Calculated properties

According to r2SCAN, Ag2CdSiSe2S2 (space group C2) has a cell volume per atom of 23.8 Å³ per atom.
According to r2SCAN, triclinic Ga14AlCrO24 (space group P1) has a cell volume per atom of 10.4 Å³ per atom.
According to r²SCAN+rVV10, orthorhombic ZrAu3 (space group Pmmn) has a cell volume per atom of 18.0 Å³ per atom.
According to r²SCAN+rVV10, orthorhombic TiTa6W5 (space group Immm) has a cell volume per atom of 16.8 Å³ per atom.
Experimentally, Cu3VS4 (P-43m) has a volume of 19.59 Å³/atom (diffraction). According to HSE06, cubic Cu3VS4 (space group P-43m) has a cell volume per atom of 20.3 Å³ per atom.
At the r2SCAN level, LiGeAsTe (space group Pca21) shows a cell volume per atom of 26.4 Å³ per atom.
According to HSE06, tetragonal ordered Cd0.2Zn0.8O (space group I-4m2) has a cell volume per atom of 12.7 Å³ per atom.
According to r2SCAN, orthorhombic RhPt2 (space group Immm) has a cell volume per atom of 14.9 Å³ per atom.